DFT results

Sc3In3YN7 (R3m) by HSE -> calculated direct gap E<sub>g</sub>,dir 3.059 eV, orientationally averaged effective hole mass (harmonic average) 0.440 m0
Pb<sub>2</sub>Zn<sub>2</sub>Se<sub>3</sub>Te (Cm) by HSEsol -> calculated direct gap E<sub>g</sub>,dir 1.552 eV, orientationally averaged effective hole mass (harmonic average) 0.795 m0
IrPTe (P2<sub>1</sub>3), on the lattice of IrAsTe by DFT-LDA -> calculated direct gap E<sub>g</sub>,dir 1.472 eV
Ga<sub>2</sub>BP<sub>3</sub> (P3m1), +1.2% uniaxial strain along [0001] by HSE -> calculated direct gap E<sub>g</sub>,dir 1.761 eV
CdZnSeTe (I2<sub>1</sub>2<sub>1</sub>2<sub>1</sub>) by MS0 -> calculated direct gap E<sub>g</sub>,dir 0.976 eV
Li2O (P42/mnm), -1.2% biaxial strain in the (110) plane by PBEsol+D3(BJ) -> calculated direct gap E<sub>g</sub>,dir 3.417 eV
CrVO4-type InVO<sub>4</sub>, +1.5% shear strain between [010] and [001] by HSE -> calculated direct gap E<sub>g</sub>,dir 4.838 eV, strain energy E<sub>s</sub> 0.478 meV/atom, shear stress σ<sub>s</sub> 0.750 GPa
BeZnSeTe (Pmm2) by r²SCAN -> calculated direct gap E<sub>g</sub>,dir 1.923 eV
ordered AlAs<sub>0.8</sub>Sb<sub>0.2</sub> (I-4m2) by GGA-PBEsol -> calculated direct gap E<sub>g</sub>,dir 1.111 eV
Y2O3 (P63/mmc) by HSE -> calculated direct gap E<sub>g</sub>,dir 4.962 eV [lab value: Y2O3 (Ia-3): band gap 5.6 eV (approximate)]
LiAlS<sub>2</sub> (P-3m1) by r2SCAN+SOC -> calculated direct gap E<sub>g</sub>,dir 3.946 eV
RbCa<sub>2</sub>TaO<sub>5</sub> (Immm) by HSE -> calculated direct gap E<sub>g</sub>,dir 4.926 eV
MgInAlSe<sub>4</sub> (I-4) by RS-DDH -> calculated direct gap E<sub>g</sub>,dir 3.162 eV
B1 CdS, +1% biaxial strain in the (001) plane by SCAN0 -> calculated direct gap E<sub>g</sub>,dir 3.625 eV [lab value: unstrained CdS (wurtzite, P63mc): band gap 2.42 eV (at Γ)]
Lu<sub>2</sub>ZrO<sub>5</sub> (C2/c) by DD-RSH-CAM -> calculated direct gap E<sub>g</sub>,dir 7.581 eV
ScIn<sub>2</sub>GaN<sub>4</sub> (P3m1) by TPSSh -> calculated direct gap E<sub>g</sub>,dir 1.482 eV
Li<sub>4</sub>CuNBrCl (Imm2), +1% biaxial strain in the (010) plane by rMS-RPBEl -> calculated direct gap E<sub>g</sub>,dir 1.604 eV
MgCd3Hg2S6 (P3m1), +0.8% uniaxial strain along [11-20] by PBEsol+D3 -> calculated direct gap E<sub>g</sub>,dir 0.339 eV
AgAlSe<sub>2</sub> (P-4m2) by evGW0@PBEsol -> calculated direct gap E<sub>g</sub>,dir 1.753 eV [lab value: AgAlSe2 (I-42d): band gap 2.55 eV]
Na<sub>2</sub>BaSnCl<sub>6</sub> (R3) by HSE -> calculated direct gap E<sub>g</sub>,dir 4.771 eV
CsMgCl<sub>3</sub> (Pm-3m), on the lattice of CsCdCl3 by evGW0@r2SCAN -> calculated direct gap E<sub>g</sub>,dir 7.287 eV [lab value: unstrained CsMgCl3 (P63/mmc): band gap 8.5 eV]
CdBeSe<sub>2</sub> (I-42d), on the lattice of MgBeSe2 by GGA-PBEsol -> calculated direct gap E<sub>g</sub>,dir 1.885 eV
PbF<sub>4</sub> (I4<sub>1</sub>/amd) by HSE -> calculated direct gap E<sub>g</sub>,dir 3.528 eV
Al4P2AsSb (Amm2), -1.5% biaxial strain in the (001) plane by GGA-PBEsol -> calculated direct gap E<sub>g</sub>,dir 0.520 eV
LiKAl2S4 (I-4) by HSE -> calculated direct gap E<sub>g</sub>,dir 4.717 eV
NaAlSbH (P6<sub>3</sub>mc) by DD-PBE0 -> calculated direct gap E<sub>g</sub>,dir 2.891 eV
Li<sub>2</sub>TlPO<sub>4</sub> (I-42m) by TPSSh -> calculated direct gap E<sub>g</sub>,dir 4.255 eV
Cu<sub>2</sub>GaAlO<sub>4</sub> (P-3m1) by WC -> calculated direct gap E<sub>g</sub>,dir 2.102 eV
Zn<sub>2</sub>Cd<sub>2</sub>OTe<sub>3</sub> (C2) by r²SCAN -> calculated direct gap E<sub>g</sub>,dir 0.446 eV
GaAlS<sub>2</sub>Se (Cm), -0.5% biaxial strain in the (100) plane by QSGW -> calculated direct gap E<sub>g</sub>,dir 3.981 eV
In<sub>2</sub>Al<sub>3</sub>As<sub>3</sub>P<sub>2</sub> (Imm2) by GGA-PBEsol -> calculated direct gap E<sub>g</sub>,dir 1.087 eV
Rb<sub>2</sub>NaIrO<sub>6</sub> (Fm-3m) by vdW-DF-cx -> calculated direct gap E<sub>g</sub>,dir 0.335 eV